compound  space group  case  expt.  theory  mean atomic volume [Å³/atom]
Ti3OsIr  I4mm  spin-restricted  -  r2SCAN meta-GGA  15.0
CuFeO2  I-4m2  -  CuFeO2 (R-3m): volume 11.41 Å³/atom (diffraction)  r2SCAN+U  14.2
YSn2S3Cl  R3m  -  -  r2SCAN+rVV10  26.7
cubic perovskite BaNbO3  Pm-3m  -  volume 13.18 Å³/atom (diffraction)  r2SCAN meta-GGA  13.8
SrCe5Ni3  P4/mmm  -  -  r2SCAN meta-GGA  25.2
CsNa2YAl2V8Si14O46  P1  -  -  r2SCAN+U+rVV10  17.3
HfTi4As3  Pnma  -  -  r2SCAN meta-GGA  16.5
NbCo2  I4/mmm  -  NbCo2 (Fd-3m): volume 12.95 Å³/atom (diffraction)  r2SCAN+rVV10  13.3
SnIr2O7  C2/c  -  -  r2SCAN+rVV10  11.0
RhGeAs  Pmn21  spin-restricted  -  r2SCAN meta-GGA  16.9
Li7CdMn6S7Br7  P2/m  -  -  r2SCAN+U+rVV10  19.1
Co2NbTe6  P-3m1  -  -  r2SCAN+rVV10  24.0
BaAl2TeO6  Pc  -  -  r2SCAN meta-GGA  13.3
B2 ScPt  -  -  volume 17.45 Å³/atom (diffraction)  r2SCAN meta-GGA  17.7
CuIn2AsSe2  I-4m2  -  -  r2SCAN meta-GGA  25.9
V5Mn2Zn3  Pmma  -  -  r2SCAN meta-GGA  13.6